* potassium pyrosulfate (P1): HSE06 theoretical band gap 7.17 eV
* Rb2LiLuF6 (R-3m): HSE06 theoretical band gap 8.37 eV
* RbLiLu₂O₄ (R3m): r2SCANh theoretical band gap 4.65 eV
* Cs₂TlGaH₄ (Amm2): DD-r2SCANH with spin-orbit coupling theoretical band gap 1.33 eV
* Co3Be4As (R-3m): r2SCAN theoretical band gap 0.00 eV
* tantalum dioxyfluoride (P2₁/c): HSE06 theoretical band gap 4.84 eV; vs experimental value: TaO2F (perovskite-type with empty A site, Pm-3m): band gap 4.1 eV (powder, diffuse reflectance)
* lithium orthovanadate (P6₃mc): HSE06 theoretical band gap 5.78 eV; vs experimental value: Li3VO4 (Pmn21): optical gap 3.87 eV (single crystal, UV-visible transmission edge)
* Cs₂NaIrI₆ (Fm3̄m): r2SCAN+rVV10 theoretical band gap 1.23 eV
* LuCrB₄ (Pbam): r2SCAN theoretical band gap 0.00 eV
* LiNbN₂ (I4₁/amd): r2SCAN+rVV10 theoretical band gap 0.00 eV
* μ-Nb₇Co₆: PBE theoretical band gap 0.00 eV
* TlZnCl₃ (Cmcm): DD-r2SCANH with spin-orbit coupling theoretical band gap 4.83 eV